With r2SCAN, we obtain for rhombohedral Mo2InC (space group R3m) a calculated VBM–CBM gap of 0.00 eV.

Calculations on rhombohedral FrKF2 (space group R-3m) (-1.2% biaxial strain in the (0001) plane) with HSE06 yield a calculated VBM–CBM gap of 6.95 eV.

Calculations on NaLiPdF6 (space group P312) with HSE06 yield a calculated VBM–CBM gap of 4.47 eV.

With r2SCAN, we obtain for ZrMo2O8 (space group Pmn21) (-0.8% biaxial strain in the (001) plane) a calculated VBM–CBM gap of 3.62 eV.

With GW (G0W0 from r2SCAN), we obtain for Na3LiZr2Se6 (space group C2/m) a calculated VBM–CBM gap of 2.44 eV.

With LDA, we obtain for NaLi2MoF6 (space group R-3) (-3% uniaxial strain along [0001]) a calculated VBM–CBM gap of 1.64 eV.

Calculations on rhombohedral Ga4Al3P3Sb4 (space group R3m) with HSEsol yield a calculated VBM–CBM gap of 0.19 eV.

With HSE06, we obtain for Na2AgBr3 (space group Immm) (on the lattice of Na2AgCl3) a calculated VBM–CBM gap of 3.68 eV.

With HSE06, we obtain for RbAuS (space group Cmcm) (on the lattice of CsAuS) a calculated VBM–CBM gap of 2.75 eV.

Calculations on tetragonal AgAu5Cd2 (space group I4/mmm) (on the lattice of AgAu5In2) with PBEsol yield a calculated VBM–CBM gap of 0.00 eV.

Calculations on Cs2KI3 (space group P-3m1) with evGW@r2SCAN yield a calculated VBM–CBM gap of 6.92 eV.

Calculations on trigonal In3GaB2P6 (space group P3m1) with r2SCAN+D3(BJ) yield a calculated VBM–CBM gap of 0.00 eV.

Calculations on tetragonal Mg5PdAl (space group P4/mmm) (on the lattice of Mg5PdIn) with HISS yield a calculated VBM–CBM gap of 0.00 eV.

Calculations on rhombohedral Ti3Ru4Cu (space group R-3m) (on the lattice of Ti3Ru4Al) with PBEsol yield a calculated VBM–CBM gap of 0.00 eV.

With rMGGAC, we obtain for Rb2TeCl2Br4 (space group I4/m) a calculated VBM–CBM gap of 2.48 eV.

With PBEsol, we obtain for cubic Mn3Rh (space group Pm-3m) (+0.75% biaxial strain in the (001) plane) (remark: doubtful) a calculated VBM–CBM gap of 0.00 eV.

With B3PW91, we obtain for tetragonal Sr2PtH4 (space group I4/mmm) a calculated VBM–CBM gap of 1.92 eV.

Calculations on tetragonal Ni2CuAl4 (space group I4/mmm) with HSE06 yield a calculated VBM–CBM gap of 0.00 eV.

Calculations on tetragonal WIr4Al3 (space group P4/mmm) with HSE06 yield a calculated VBM–CBM gap of 0.00 eV.

With HSE06, we obtain for orthorhombic HfWTi2C4 (space group Pmmm) a calculated VBM–CBM gap of 0.00 eV.

Calculations on c-boron monoarsenide (+1% biaxial strain in the (110) plane) with PBEsol yield a calculated VBM–CBM gap of 0.99 eV. Experiment gives unstrained BAs (cubic (zinc blende), F-43m) a band gap of 1.82 eV (single crystal, 300 K, UV-visible absorption).

With HSE06, we obtain for monoclinic B2SiGe3P2 (space group C2) a calculated VBM–CBM gap of 1.01 eV.

Calculations on SrCa3Sn2O8 (space group Pm) with GW (G0W0 from HSE06) yield a calculated VBM–CBM gap of 5.12 eV.

With r2SCAN, we obtain for Hf3GeO8 (space group Pmmm) a calculated VBM–CBM gap of 2.23 eV.

Calculations on tetragonal RbInS2 (space group I-4m2) (on the lattice of KInS2) with WC yield a calculated VBM–CBM gap of 1.60 eV.

Calculations on rhombohedral SrPdH6 (space group R-3m) with HSE06 yield a calculated VBM–CBM gap of 2.69 eV.

With HISS+SOC, we obtain for orthorhombic TiPS (space group Immm) a calculated VBM–CBM gap of 0.00 eV.

Calculations on tetragonal Au4In2Sn3BiSb2 (space group I-42m) with MS1 yield a calculated VBM–CBM gap of 0.00 eV.

Calculations on Nb6PtAl (space group Pm-3) with HSE12s yield a calculated VBM–CBM gap of 0.00 eV.

Calculations on Al3NPAs (space group Imm2) (+0.5% uniaxial strain along [010]) with HSE06 yield a calculated VBM–CBM gap of 1.22 eV.

With PBEsol, we obtain for BaLaZn2Sb2 (space group P-3m1) a calculated VBM–CBM gap of 0.00 eV.

With HSE06, we obtain for Cu8Ag (space group I4/mmm) a calculated VBM–CBM gap of 0.00 eV.